Computed values

DFT-PBE gives ordered W0.75Mo0.25 (space group R-3m, rhombohedral) (+1% biaxial strain in the (0001) plane ({111} of the parent cubic lattice)) (remark: doubtful) a near-Fermi-level density of states (DOS, window half-width ≈ 0.4 eV) of 0.522 states/eV per atom. DFT-PBEsol gives the beta-tin silicon (001) surface (16.5 Å thick film) a near-Fermi-level density of states (DOS, window half-width ≈ 0.2 eV) of 0.375 states/eV per atom. BLYP predicts that the (11-20) surface of MgZn4SSe4 (space group R3m) (8.1 Å film) has a conduction band minimum below the vacuum level of 3.25 eV. RPBE+D3 predicts that the Ga3PAs2 (010) surface (space group Imm2, orthorhombic) (5.9 Å thick film) has a conduction band minimum below the vacuum level of 4.55 eV. HSEsol predicts that the NaZnP (100) surface (space group P4/nmm, tetragonal) (10.0 Å thick film) has a calculated minimum direct band gap of 1.288 eV. When AlN (P63mc) is measured, the ionisation energy is 9.5 eV (air-exposed epitaxial film, unchanged after sputter and anneal, synchrotron ARUPS). DFT-PBE gives the (110) surface plane of aluminum nitride (AlN) (space group F-43m, cubic) (10.9 Å thick film) a valence band maximum below the vacuum level of 5.56 eV. DFT-PBE predicts that Ge substituting for P in Al2PAs (space group P-4m2) (1 in 8) (remark: doubtful) has a substitution energy of 2.18 eV. MACE-MPA-0 (machine-learned potential) gives HfSnSiGeO8 (space group I-4m2, tetragonal) a compression modulus of 198 GPa. PBE+D3(BJ) predicts that BiSbI6 (space group R3, rhombohedral) has a compression modulus of 12 GPa. PET-OMat-S (machine-learned potential) gives the Hf2Ni3Si4 (110) surface (space group Cmce, orthorhombic) (4.8 Å thick film) an E_surf of 1.81 J/m2. DFT-PBEsol gives the (010) surface of TiTaCoAl3 (space group Amm2) (5.5 Å film) a vacuum work function of 4.33 eV. DFT-PBE gives the TiVO4 (010) surface (space group Pc, monoclinic) (13.7 Å thick film) a magnetic moment of 0.17 μB/atom. DFT (LDA) predicts that Sn substituting for Bi (SnBi) (site 2 of 3) in a sheet of Bi3SbS6 (on 1 of 6 sublattice sites) (remark: doubtful: the moment doesn't fit the electron count, so bands are partly filled on this k-mesh) has a net spin magnetic moment per cell of 0.778 μ_B and a max. atomic spin moment ms of 0.188 μ_B. PET-OMAD-S (machine-learned potential) gives Sc6In2CN (space group Fm-3m, cubic) a formation energy of -1.00 eV/atom. SevenNet-0 (machine-learned potential) gives a neutral vacancy on the O sublattice (VO) (next to 3 Mg and 1 Zn) in ordered Mg0.5Zn0.5O (space group Cm, monoclinic) (biaxially strained by -2% in the (10-10) plane, supercell of 32 atoms, pure-element chemical potentials) a formation energy of 6.00 eV. MACE-MPA-0 (machine-learned potential) gives ZrSc2Ru3P3 (space group Amm2, orthorhombic) a compression modulus of 203 GPa. PBE+D3(BJ) gives InAl2GaO6 (space group R3, rhombohedral) a calculated VBM–CBM gap of 2.90 eV. DFT-r2SCAN predicts that a neutral Ni interstitial in Pt3NiSi4 (space group Pm) (32-atom cell) has a near-Fermi-level density of states (DOS, window half-width ≈ 0.4 eV) of 0.256 states/eV per atom. Experiment gives GaN (P63mc) an electron affinity of 4.11 eV (n-type). DFT (LDA) gives the zinc-blende gallium(III) nitride (110) surface (8.0 Å thick film) a conduction band minimum below the vacuum level of 4.51 eV. PBE+D3(BJ) predicts that P substituting for S (next to 3 Mo) in TaMoS4 (space group P-6m2) (1 in 16) (remark: doubtful) has a near-Fermi-level density of states (DOS, window half-width ≈ 0.4 eV) of 0.440 states/eV per atom. DFT-PBE predicts that the (11-20) surface of AgCuAl3 (space group P3m1) (8.4 Å film) has a vacuum work function of 4.40 eV. MACE-MPA-0+D3(BJ) (machine-learned potential) gives the neutral N self-interstitial (N_i) in Ge2SiN4 (space group Cc, monoclinic) (28-atom cell, chemical potentials of the pure elements) a formation energy of 3.03 eV. DFT (LDA) gives the tetragonal scheelite KO4I (001) surface (9.7 Å thick film) a valence band maximum below the vacuum level of 7.89 eV. DFT-PBE gives Se substituting for B (SeB) in HfTiBN (space group R3m, rhombohedral) (doped with 25% selenium) a near-Fermi-level density of states (DOS, window half-width ≈ 0.4 eV) of 0.370 states/eV per atom. DFT-PBE predicts that the InCu3O2 (100) surface (space group P2, monoclinic) (13.7 Å thick film) has an E_surf of 0.41 J/m2. DFT (LDA) gives a neutral Si vacancy in GeSiO4 (space group P-421m) (24-atom cell, from the pure elements) (remark: doubtful: it includes the strain energy of another functional's geometry) a formation energy of 15.02 eV. PBE+D3(BJ) gives HgZnSeSO8 (space group Pm) (remark: doubtful: it includes the strain energy of another functional's geometry) a mixing enthalpy with respect to Pm HgZnSe2O8 and Pm HgZnS2O8 of -5.506 meV atom⁻¹. DFT-r2SCAN gives an ultrathin sheet of MoSTe (space group Cm, monoclinic) (3-layer) (remark: doubtful) a valence band maximum below the vacuum level of 4.98 eV. Experiment gives SrZn2Sb2 (P-3m1) a = 4.5, c = 7.716 Å (diffraction). DFT-PBEsol predicts that SrZn2Sb2 (space group P-3m1, trigonal) has a unit-cell edge length a of 4.476 Å and a lattice constant c of 7.603 Å. PET-OMAD-S (machine-learned potential) predicts that the ordered CdS0.5Se0.5 (11-20) surface (space group P3m1, trigonal) (8.6 Å thick film) has an E_surf of 0.32 J/m2. DFT-PBEsol gives the GaAlO3 (11-20) surface (space group R3c, rhombohedral) (4.9 Å thick film) a conduction band minimum below the vacuum level of 4.78 eV. DFT-PBEsol gives the CdZnSeTe (11-20) surface (space group P3m1, trigonal) (8.7 Å thick film) (remark: doubtful: it includes the strain energy of another functional's geometry) an E_surf of 0.17 J/m2.